DFT results

Q: What does r2SCAN+D3(BJ) give for Bi₃SbTe₆ (Cm)?
A: The volume is 34.5 Å3/atom.

Q: What does PET-MAD-S 1.6 (machine-learned potential) give for Y4AsPSe3 (P-6m2)?
A: The volume is 27.7 Å3/atom.

Task: estimate the DFT (PBEsol) result for hexagonal-diamond Ge.
Answer: volume 22.8 Å3/atom
In experiments on Ge (Fd-3m), the volume is 22.63 Å³/atom (298 K, diffraction).

Task: estimate the PET-OMat-S (machine-learned potential) result for the hafnium tantalum niobium carbide HfTaNbC₃ (I4mm).
Answer: volume 11.7 Å3/atom